Li5Tl2 (R-3m): calculated and measured properties

Lattice constant a. Calculations give 4.666 Å with r2SCAN. Measurements give 4.716 Å (diffraction).

Volume. Calculations give 18.08 Å³/atom with PBEsol, 18.91 Å³/atom with PBE and 18.53 Å³/atom with r2SCAN. In the lab it is 18.71 Å³/atom (diffraction).

Lattice constant c. Calculations give 20.28 Å with r2SCAN. Experiment gives 20.399 Å (diffraction).